lithium metaborate in P2_1/c, at p = 4 GPa / DFT (PBEsol) (remark: doubtful) / CBM effective mass 2.30 m0
MoN2Zr in P-6m2 / DFT (PBEsol) / density of states within about 0.2 eV of the Fermi energy 0.528 states/eV per atom / ⟨vF⟩ 2.653 10⁵ m/s
BaIrO4Sr in I4mm / SevenNet-l3i5 (machine-learned potential) / V/N 15.1 Å3/atom
FeMnNiPt in Pmmm, -1.6% biaxial strain parallel to (001) / MACE-MPA-0 (machine-learned potential) / elastic strain energy 3.742 meV/atom / average in-plane stress (tensile positive) -2.974 GPa
O3PbRe in P6_3mc / MACE-MPA-0 (machine-learned potential) (remark: doubtful: it relaxed to a cell whose proportions differ from the given one's by over 8%) / lowest zone-centre optic mode frequency (negative when imaginary) -99.44 cm^-1
SeTeW in P6_3mc / hybrid DFT (HSE06) / theoretical electronic band gap 1.11 eV
CuF2K in P4/mmm / r2SCAN+D3(BJ) (remark: doubtful: it includes the strain energy of another functional's geometry) / ΔEf -1.79 eV/atom
Co2Cu in P-3m1 / PET-OMat-S (machine-learned potential) / bulk modulus K 175 GPa
MgO2Zn in I-42d, +0.5% biaxial strain parallel to (100) / MACE-MPA-0 (machine-learned potential) / elastic strain energy 0.201 meV/atom / average in-plane stress (tensile positive) 0.519 GPa
HZO in Pc, +1% biaxial strain parallel to (010) / DFT (r2SCAN) / V/N 11.8 Å3/atom
GaInS3 in C2/m, +0.5% biaxial strain parallel to (001) / HSE06@PBE / theoretical electronic band gap 1.68 eV [observed: unstrained GaInS3 (P61): band gap = 2.73 eV (imaging spectroscopic ellipsometry)]
zirconium orthosilicate in P-4m2 / DFT (r2SCAN) / theoretical Eg^dir 3.014 eV